{"formula": "Ge1 O4 Si1", "sg": "P21/c, #14", "xc": "PBEsol", "lattice parameter along the a axis [angstrom]": 5.119, "b-axis length [angstrom]": 4.318, "cell length c [angstrom]": 5.118, "density [g/cm^3]": 5.291, "nearest-neighbor distance averaged over all atoms [angstrom]": 1.788, "conventional-cell β [°]": 113.9}
{"formula": "Al1 Au2 Mg1", "sg": "P63/mmc, #194", "case": "-2% uniaxial strain along [0001]", "xc": "PBE", "lattice parameter along the a axis [angstrom]": 4.431, "cell length c [angstrom]": 8.541, "density [g/cm^3]": 10.18, "nearest-neighbor distance averaged over all atoms [angstrom]": 2.714, "shortest Au–X distance (X in the first shell) [angstrom]": 2.662, "longest center-to-vertex distance in the Au coordination polyhedron [angstrom]": 2.950}
{"formula": "CaF2-type nickel disilicide", "case": "at 4.5 GPa", "xc": "PBE", "lattice parameter along the a axis [angstrom]": 5.391, "density [g/cm^3]": 4.869, "nearest-neighbor distance averaged over all atoms [angstrom]": 2.334, "shortest Si–X distance (X in the first shell) [angstrom]": 2.334, "longest center-to-vertex distance in the Si coordination polyhedron [angstrom]": 2.334, "volumetric change [%]": -2.913, "expt.": "NiSi2 (C1, Fm-3m) at ambient pressure: density 4.859 g/cm³ (X-ray); NiSi2 (fluorite, Fm-3m) at ambient pressure: a = 5.39 Å"}
{"formula": "Co1 Ni1 Pt2", "sg": "Pmmm, #47", "xc": "PBEsol", "lattice parameter along the a axis [angstrom]": 2.666, "b-axis length [angstrom]": 3.620, "cell length c [angstrom]": 5.336, "density [g/cm^3]": 16.38, "nearest-neighbor distance averaged over all atoms [angstrom]": 2.613, "shortest Ni–X distance (X in the first shell) [angstrom]": 2.615}
{"formula": "Ru1 Si1 V1", "sg": "Ima2, #46", "xc": "PBE", "lattice parameter along the a axis [angstrom]": 6.914, "b-axis length [angstrom]": 11.06, "cell length c [angstrom]": 6.389}
{"formula": "TiPt3Si3Ge", "sg": "Pm", "case": "+1% uniaxial strain along [010]", "xc": "PBE", "lattice parameter along the a axis [angstrom]": 5.571, "b-axis length [angstrom]": 3.666, "cell length c [angstrom]": 6.276, "density [g/cm^3]": 10.23, "nearest-neighbor distance averaged over all atoms [angstrom]": 2.467, "shortest Pt–X distance (X in the first shell) [angstrom]": 2.418}
{"formula": "Ge2 Rh2 Y1", "sg": "I4/mmm, #139", "xc": "PBEsol", "lattice parameter along the a axis [angstrom]": 4.080, "cell length c [angstrom]": 10.26, "density [g/cm^3]": 8.554, "nearest-neighbor distance averaged over all atoms [angstrom]": 2.573, "expt.": "a = 4.103, c = 10.207 Å (diffraction)"}
{"formula": "iron oxychloride", "sg": "P2/c, #13", "case": "-1% uniaxial strain along [100]", "xc": "rev-vdW-DF2", "lattice parameter along the a axis [angstrom]": 3.317, "b-axis length [angstrom]": 7.826, "cell length c [angstrom]": 4.899, "density [g/cm^3]": 3.741, "nearest-neighbor distance averaged over all atoms [angstrom]": 2.056, "shortest Cl–X distance (X in the first shell) [angstrom]": 2.344, "expt.": "unstrained FeOCl (Pmmn): density 3.606 g/cm³ (single crystal, X-ray density)"}
{"formula": "Hg6 Se1 Te6 Zn1", "sg": "R3m, #160", "xc": "PBEsol", "lattice parameter along the a axis [angstrom]": 4.527, "cell length c [angstrom]": 77.72, "density [g/cm^3]": 7.633, "nearest-neighbor distance averaged over all atoms [angstrom]": 2.758, "shortest Zn–X distance (X in the first shell) [angstrom]": 2.631, "longest center-to-vertex distance in the Zn coordination polyhedron [angstrom]": 2.667}
{"formula": "Mo2 Ni6 P3", "sg": "Pmmn, #59", "xc": "PBE", "lattice parameter along the a axis [angstrom]": 3.526, "b-axis length [angstrom]": 12.89, "cell length c [angstrom]": 5.674}
{"formula": "Ge1 S1 Se1 Sn1", "sg": "Pmc21, #26", "case": "-1% biaxial strain in the (001) plane", "xc": "rev-vdW-DF2", "lattice parameter along the a axis [angstrom]": 3.875, "b-axis length [angstrom]": 4.449, "cell length c [angstrom]": 11.04, "density [g/cm^3]": 5.274, "nearest-neighbor distance averaged over all atoms [angstrom]": 2.571, "shortest Ge–X distance (X in the first shell) [angstrom]": 2.499}
{"formula": "Co2Ni2CuPd", "sg": "P3m1", "case": "-1% uniaxial strain along [0001]", "xc": "PBE", "lattice parameter along the a axis [angstrom]": 2.583, "cell length c [angstrom]": 24.72, "density [g/cm^3]": 9.418, "nearest-neighbor distance averaged over all atoms [angstrom]": 2.478, "shortest Cu–X distance (X in the first shell) [angstrom]": 2.534, "longest center-to-vertex distance in the Cu coordination polyhedron [angstrom]": 2.583}
{"formula": "Ag1 W2", "sg": "Fmmm, #69", "case": "+0.75% uniaxial strain along [100]", "xc": "PBE", "lattice parameter along the a axis [angstrom]": 3.220, "b-axis length [angstrom]": 4.410, "cell length c [angstrom]": 14.04, "density [g/cm^3]": 15.84, "nearest-neighbor distance averaged over all atoms [angstrom]": 2.728, "shortest W–X distance (X in the first shell) [angstrom]": 2.727}
{"formula": "HoNiAs2", "sg": "P4/nmm", "xc": "PBE", "lattice parameter along the a axis [angstrom]": 3.951, "cell length c [angstrom]": 9.323}
{"formula": "HfTa2NbN4", "sg": "P3m1", "case": "P3m1 order with 20% unlike pairs", "xc": "PBEsol", "lattice parameter along the a axis [angstrom]": 2.982, "cell length c [angstrom]": 11.05, "density [g/cm^3]": 13.45, "nearest-neighbor distance averaged over all atoms [angstrom]": 2.191}
{"formula": "Mg1 O3 Zn2", "sg": "Cm, #8", "xc": "PBE", "lattice parameter along the a axis [angstrom]": 11.94, "b-axis length [angstrom]": 3.298, "cell length c [angstrom]": 7.745, "density [g/cm^3]": 4.561, "nearest-neighbor distance averaged over all atoms [angstrom]": 1.994, "conventional-cell β [°]": 104.2}
{"formula": "Mo1 Re1 S8 W2", "sg": "P3m1, #156", "case": "-2.4% biaxial strain in the (0001) plane", "xc": "PBE+D3(BJ)", "lattice parameter along the a axis [angstrom]": 3.073, "cell length c [angstrom]": 24.39, "density [g/cm^3]": 7.547, "nearest-neighbor distance averaged over all atoms [angstrom]": 2.394, "shortest Mo–X distance (X in the first shell) [angstrom]": 2.385, "longest center-to-vertex distance in the Mo coordination polyhedron [angstrom]": 2.386}
{"formula": "In2GaAlO6", "sg": "Cm", "xc": "PBEsol", "lattice parameter along the a axis [angstrom]": 11.22, "b-axis length [angstrom]": 3.104, "cell length c [angstrom]": 6.661, "density [g/cm^3]": 6.235, "nearest-neighbor distance averaged over all atoms [angstrom]": 1.948, "conventional-cell β [°]": 104.2}
{"formula": "Al1 Co1 Nb1", "sg": "Amm2, #38", "xc": "PBEsol", "lattice parameter along the a axis [angstrom]": 7.871, "b-axis length [angstrom]": 4.977, "cell length c [angstrom]": 8.375, "density [g/cm^3]": 7.240, "nearest-neighbor distance averaged over all atoms [angstrom]": 2.482, "shortest Nb–X distance (X in the first shell) [angstrom]": 2.676}
{"formula": "B-type gadolinium oxide", "case": "-1.2% biaxial strain in the (001) plane", "xc": "PBEsol", "lattice parameter along the a axis [angstrom]": 13.83, "b-axis length [angstrom]": 3.500, "cell length c [angstrom]": 8.747, "density [g/cm^3]": 8.645, "nearest-neighbor distance averaged over all atoms [angstrom]": 2.251, "shortest Gd–X distance (X in the first shell) [angstrom]": 2.200, "expt.": "Gd2O3 (C2/m): a = 14.06, b = 3.572, c = 8.75 Å (powder X-ray diffraction, on the paper's own axes); unstrained Gd2O3 (monoclinic, C2/m): density 8220 kg/m³, or 8.22 g/cm³"}
{"formula": "Ge1 N8 Si5", "sg": "Pm, #6", "case": "-1.2% uniaxial strain along [001]", "xc": "PBEsol", "lattice parameter along the a axis [angstrom]": 7.685, "b-axis length [angstrom]": 2.943, "cell length c [angstrom]": 7.610, "density [g/cm^3]": 3.598, "nearest-neighbor distance averaged over all atoms [angstrom]": 1.738, "shortest N–X distance (X in the first shell) [angstrom]": 1.716}
{"formula": "Mo1 N2 Nb1", "sg": "R-3m, #166", "xc": "PBE", "lattice parameter along the a axis [angstrom]": 3.125, "cell length c [angstrom]": 14.89, "density [g/cm^3]": 8.580, "nearest-neighbor distance averaged over all atoms [angstrom]": 2.189}
{"formula": "Ge2 Si3", "sg": "R-3m, #166", "xc": "PBEsol", "lattice parameter along the a axis [angstrom]": 3.902, "cell length c [angstrom]": 47.77, "density [g/cm^3]": 3.629, "nearest-neighbor distance averaged over all atoms [angstrom]": 2.380}
{"formula": "nickel diarsenide", "sg": "C2/c, #15", "xc": "LDA", "lattice parameter along the a axis [angstrom]": 6.540, "b-axis length [angstrom]": 5.882, "cell length c [angstrom]": 5.892, "density [g/cm^3]": 6.920, "nearest-neighbor distance averaged over all atoms [angstrom]": 2.266, "conventional-cell β [°]": 118.0, "expt.": "NiAs2 (rammelsbergite, Pnnm): density 7.091 g/cm³ (300 K)"}